| Compound | Symmetry | System | lab value | Method | Calculated Eg [eV] |
|---|---|---|---|---|---|
| Sc3AlB2N6 | Cm, monoclinic | - | - | PBE | 1.63 |
| SnGe3TeSe3 | Pm | - | - | r²SCAN | 0.86 |
| GeSi3O8 | Immm, orthorhombic | under 8 GPa | - | PBEsol | 4.15 |
| TiZrO4 | P-4m2 | - | TiZrO4 (alloy, Pbcn): band gap 3.65 eV (diffuse reflectance at room temperature) | GW (G0W0 from PBE) | 3.80 |
| MgZn3S4 | Pmm2, orthorhombic | biaxial ε∥ = +3%, (001) plane | Zn0.75Mg0.25S (alloy, P63mc): band gap 3.95 eV (film, 300 K, optical transmission) | PBE | 2.05 |
| ZnSiO3 | Ibam | - | - | r²SCAN | 3.90 |
| Na3In | Fm-3m, cubic | constrained to the Na3Hg lattice | - | LDA+SOC | 0.00 |
| MgSnH3 | Cmcm, orthorhombic | constrained to the MgTiH3 lattice | - | PBEsol | 0.00 |